Computed values

Zr2CH2 [P-3m1] was studied in r²SCAN+rVV10, for the best-conducting or the mean polarisation, where its lowest plasmon energy ħω_p (highest-conductivity or averaged polarization) equals 19.69 eV.

Within r²SCAN+rVV10, NaLuOsH6 [F-43m] is found to have a V/N of 9.1 Å³ per atom.

Na4Zr2Si3O12 [R-3c] was studied in r2SCAN meta-GGA (remark: without LO-TO splitting), where its ω_max(Γ) equals 1079 cm-1.

CsRh3PbS2 [R-3m] was studied in r2SCAN meta-GGA, where its √⟨v_F²⟩ equals 2.11 10⁵ m/s and its ωp,mid/ωp,min equals 5.1.

Ba15Be4O12Te7 [P-3m1] was studied in r²SCAN with independent particles and HSE06's gap, where absorption reaches 1 per μm, where its threshold energy hν for an absorption coefficient of 1 per micron equals 1.74 eV.

distorted 1T-NbTe2 was studied in r²SCAN+rVV10, where its V/N equals 26.6 Å³ per atom. Experiment gives it a volume of 26.20 Å³/atom (diffraction).

Within r2SCAN meta-GGA, BaAgPb [P-6m2] is found to have a lowest principal value of ρe-ph at 300 K from the r2SCAN functional of 53.29 μΩ-cm.

KScTe2 [R-3m] was studied in r2SCAN meta-GGA, where its V/N equals 32.6 Å³ per atom.